DFT results

LDA predicts that CoCaLiH6 (F-43m) (-2% biaxial strain parallel to (110)) has an average volume per atom of 8 Å3/atom.
GFN1-xTB (tight binding) predicts that Ga2InBAs3P (Cm) has an average volume per atom of 21 Å3/atom.
r2SCAN+SOC gives Zr2CN (P3m1) an average volume per atom of 13 Å3/atom.
r2SCAN predicts that InPd2Au3 (P-6m2) has an average volume per atom of 17 Å3/atom.
r2SCAN gives LuO3 (Cmcm) (-2% biaxial strain in the (001) plane) an average volume per atom of 11 Å3/atom.
r2SCAN gives Ga5InAs6 (P-4m2) an average volume per atom of 24 Å3/atom.
When unstrained Bi2Se2Te (R-3m) is measured, the volume is 29.43 Å³/atom (diffraction). r2SCAN+D3(BJ) gives skippenite (Bi2Se2Te) (R-3m) (+1.5% biaxial strain in the (0001) plane) an average volume per atom of 31 Å3/atom.
BLYP+D3 gives LuFCl2 (C2/c) (at 8 GPa) an average volume per atom of 18 Å3/atom.